{"formula": "Ge1 O8 Si3", "sg": "#5", "xc": "SevenNet-l3i5 (machine-learned potential)", "volume per atom [Å³ per atom]": 15.4}
{"formula": "Rb2PbCdBr6", "sg": "P4/mmm", "xc": "AM05", "E_f [eV atom⁻¹]": -1.34}
{"formula": "Ti2Nb3CrN6 (titanium niobium chromium nitride)", "sg": "#156", "case": "ε_[11-20] = -1%, uniaxial", "xc": "PBEsol", "magnetization M [μB/atom]": 0.18}
{"formula": "Ge4 S3 Se5", "sg": "#5", "case": "(001)-plane biaxial strain: -1%", "xc": "LDA", "E_strained − E_unstrained [meV per atom]": 1.192, "direction-averaged in-plane stress σip (positive for tension) [GPa]": -0.749}
{"formula": "19H-SiC", "sg": "P3m1", "case": "+1% biaxial strain in the (10-10) plane", "xc": "r²SCAN", "volume per atom [Å³ per atom]": 10.5, "measured": "unstrained SiC (P3m1): volume 10.34 Å³/atom (diffraction)"}
{"formula": "Y2CdZrO6 (yttrium cadmium zirconium oxide)", "sg": "#14", "case": "ε_[100] = +3%, uniaxial", "xc": "HSE06@PBE", "theoretical smallest valence-to-conduction band gap at the same k-point [eV]": 3.276}
{"formula": "As5 In6 N1", "sg": "#157", "case": "(0001)-plane biaxial strain: +1.2%", "xc": "r²SCAN", "cell parameter a [Å]": 7.314, "cell length c [Å]": 6.804, "mass per unit volume [g/cm³]": 5.676, "mean nearest-neighbour (NN) spacing [Å]": 2.454, "min. N–1NN distance [Å]": 2.199, "longest N–neighbour distance in the first coordination sphere [Å]": 2.230}
{"formula": "Hf2ZrGeO8", "sg": "P2/m", "case": "-1.5% biaxial strain in the (001) plane", "xc": "MACE-MPA-0 (machine-learned potential)", "volume per atom [Å³ per atom]": 12.0}
{"formula": "wurtzite gallium monophosphide", "case": "(11-20)-plane biaxial strain: +1.5%", "xc": "GFN1-xTB (tight binding)", "frequency of the lowest Γ-point optical mode (negative values denote imaginary frequencies) [1/cm]": 73.41}
{"formula": "S3 Se1 Ti1 Zr1", "sg": "#156", "xc": "r2SCAN+D3(BJ)", "volume per atom [Å³ per atom]": 21.5}
{"formula": "NiS", "sg": "P42/mmc", "case": "on the lattice of PtS", "xc": "PBEsol", "mean Fermi speed [10⁵ m/s]": 1.607, "GH [GPa]": 30.86, "isotropic Young's modulus in the Voigt–Reuss–Hill (VRH) scheme [GPa]": 75.41, "stiffness matrix element C11 [GPa]": 93.08, "stiffness matrix element C12 [GPa]": 5.47, "stiffness matrix element C13 [GPa]": 20.36}
{"formula": "Hf5Ga3 intermetallic", "sg": "#193", "xc": "LAK", "theoretical VBM–CBM gap [eV]": 0.00}
{"formula": "Bi2 Sb2 Se3 Te3", "sg": "#8", "case": "under an applied pressure of 1.5 GPa", "xc": "PBE+D3(BJ)", "longest Bi–neighbour distance in the first coordination sphere [Å]": 3.226, "change in cell volume [%]": -3.404}
{"formula": "CaPbO2 (calcium lead oxide)", "sg": "#51", "xc": "r²SCAN", "remark": "doubtful: it includes the strain energy of another functional's geometry", "E_f [eV atom⁻¹]": -2.16}
{"formula": "rock-salt rubidium bromide", "case": "ε_[001] = -3%, uniaxial", "xc": "GW (G0W0@PBE)", "theoretical VBM–CBM gap [eV]": 6.79, "measured": "unstrained RbBr (rocksalt, Fm-3m): band gap 7.4 eV"}
{"formula": "ScInGa2Se6 (scandium indium gallium selenide)", "sg": "#164", "xc": "LDA", "theoretical VBM–CBM gap [eV]": 0.00}